First-principles data

Crystal, Symmetry, Method, Remark, Incompressibility [GPa], experimental value
Sn2Ge9C, P3m1, SevenNet-0 (machine-learned potential), doubtful: it relaxed to a cell whose proportions differ from the given one's by over 8%, 46, -
MgYPt₂, "Fm-3m, cubic", LDA, -, 131, -
Mg2Zn5O7, R3m, PET-MAD-S 1.6 (machine-learned potential), -, 140, -
TiNb₂Au₉, "P-3m1, trigonal", MACE-MPA-0 (machine-learned potential), -, 147, -
TaW2Nb, F-43m, PBEsol, -, 260, -
Mg2CdAu3Zn2, Immm, SevenNet-0 (machine-learned potential), -, 71, -
Pb₅SnS₄Se₂, "P-3m1, trigonal", PBEsol, -, 58, -
CdB₂SiO₆, "R-3, rhombohedral", MACE-MPA-0 (machine-learned potential), -, 161, -
MgLaNi₂P₂, "P-3m1, trigonal", MACE-MPA-0 (machine-learned potential), -, 91, -
RhCu4, I4/m, MACE-MPA-0 (machine-learned potential), -, 152, -
CdHfN2, R-3m, PBEsol, -, 196, -
Ta₃In, "Pm-3n, cubic", PET-OMat-S (machine-learned potential), -, 174, -
CaMgPd₂Si₂, "P-3m1, trigonal", PET-OMAD-S (machine-learned potential), -, 86, -
Zn3AsI3, Pm, PBEsol, -, 26, -
Ti₂ZnAl₃, "Cmmm, orthorhombic", PET-OMat-S (machine-learned potential), -, 101, -
In₂Ga₃AlSb₆, "P3m1, trigonal", PBEsol, -, 47, -
CoPdPt₂Ni₄Ge₂Si₂, "I4mm, tetragonal", MACE-MPA-0 (machine-learned potential), -, 173, -
SrTl, Pm-3m, PET-OMAD-S (machine-learned potential), -, 27, -
LiSbF₆, "Fm-3m, cubic", PET-MAD-S 1.6 (machine-learned potential), -, 35, -
RhPtNi2Cu4, Fmm2, PET-OMat-S (machine-learned potential), -, 176, -
RbCs₄F₅, "C2/m, monoclinic", HSE06, -, 23, -
Pt₂Te₂SeS, "Pm, monoclinic", PET-OMat-S (machine-learned potential), -, 47, -
pyrite-type GeN₂, -, PET-OMAD-S (machine-learned potential), -, 232, bulk modulus 284 GPa
Ru2Ni, P-62m, PBEsol, -, 307, -
LiSrAs, "P4/nmm, tetragonal", PET-OMat-S (machine-learned potential), -, 39, -
AgCuCdSnSe₂S₂, "P1, triclinic", PET-OMat-S (machine-learned potential), -, 51, -
LaYSiSe, "R3m, rhombohedral", PBEsol, -, 68, -
AuGeTe4, C2/m, PBEsol, -, 68, -
ScPt₆Zn, "P4/mmm, tetragonal", PBEsol, -, 236, -
LuZn2In, Fm-3m, PBEsol, -, 73, -
Cu₂Ga₂SeS₃, "C2, monoclinic", PET-OMat-S (machine-learned potential), -, 71, -
YInF4, C2/c, PBEsol, -, 15, -